First-principles data

| crystal | space group | case | observed | functional | remark | result |
|---|---|---|---|---|---|---|
| B1 CaS | - | (001) plane strained biaxially by +1.6% | - | PBE+D3(BJ) | - | strain energy 4.866 meV per atom; average in-plane stress (σ$_{xx}$ + σ$_{yy}$)/2 (tensile > 0) 2.290 GPa |
| rock-salt NaF | Fm-3m | -1% uniaxial strain along [110] | unstrained NaF (NaCl structure, Fm-3m): band gap = 11.6 eV | r²SCAN+D4 | - | computed direct band gap 7.447 eV |
| ZrNbC$_2$ | P4/mmm | - | - | LDA | - | average DOS within approximately ±0.4 eV of the Fermi level 0.305 states/eV per atom; alloy formation enthalpy from the Fm$\bar{3}$m parent compounds ZrC and NbC 2.306 meV per atom |
| MgZnSe$_2$ | P$\bar{4}$m2 | - | - | PET-OMAD-S (machine-learned potential) | - | G$_{Hill}$ 19.15 GPa; Hill Young's modulus E$_H$ 51.29 GPa; highest zone-center phonon frequency of the computed cell 298.1 cm^-1; alloy formation enthalpy from the F$\bar{4}$3m parent compounds ZnSe and MgSe 15.00 meV per atom; ν$_{VRH}$ 0.339; longitudinal sound speed in the polycrystalline material 4.304 km/s |
| rock-salt SrO | Fm-3m | +1% biaxial strain in the (111) plane | unstrained SrO (Fm-3m): highest zone-centre phonon = 227 cm⁻¹ (infrared dielectric response) | PBEsol | without LO-TO splitting | highest-frequency Γ mode without LO–TO splitting 198 cm^-1 |
| LiPtAl$_2$ | Fm$\bar{3}$m | - | - | PET-OMAD-S (machine-learned potential) | without LO-TO splitting | highest-frequency Γ mode without LO–TO splitting 418 cm^-1 |
| AlB$_2$P$_2$As | I$\bar{4}$m2 | - | - | PET-OMAD-S (machine-learned potential) | - | G$_{Hill}$ 72.51 GPa; Hill Young's modulus E$_H$ 181.2 GPa; elastic stiffness c11 222.7 GPa; elastic stiffness c12 44.49 GPa; elastic stiffness c13 81.83 GPa; elastic stiffness c33 230.7 GPa |
| HfSeTe | R3m | at the lattice parameters of MoSeTe | - | LDA | - | average DOS within approximately ±0.2 eV of the Fermi level 0.813 states/eV per atom; ⟨v$_F$⟩ 3.409 10⁵ m/s |
| HfTaC | P3m1 | on the lattice of HfMoC | - | LDA | - | average DOS within approximately ±0.2 eV of the Fermi level 0.823 states/eV per atom; ⟨v$_F$⟩ 3.347 10⁵ m/s |
| Lu | P6$_3$/mmc | pressure: 2 GPa | - | PBE | - | average DOS within approximately ±0.2 eV of the Fermi level 1.658 states/eV per atom |
| Ge | - | - | Poisson's ratio = 0.27 (298 K), Vickers hardness = 780 kgf/mm² (diamond), longitudinal speed of sound = 5.41 km/s, transverse speed of sound = 3.207 km/s (cubic, 0 K), Debye temperature = 374 K (diamond, 300 K) | PBE | - | ν$_{VRH}$ 0.198; Vickers hardness predicted by an empirical model 6.800 GPa; longitudinal sound speed in the polycrystalline material 4.867 km/s; transverse elastic wave velocity in the polycrystal 2.987 km/s; Debye temperature from elastic constants 340.8 K |
| NaCl-type LaS | - | (001) plane strained biaxially by -0.8% | unstrained LaS (Fm-3m): volume = 24.24 Å³/atom (diffraction) | r2SCAN | - | cell volume per atom 25.2 A^3/atom |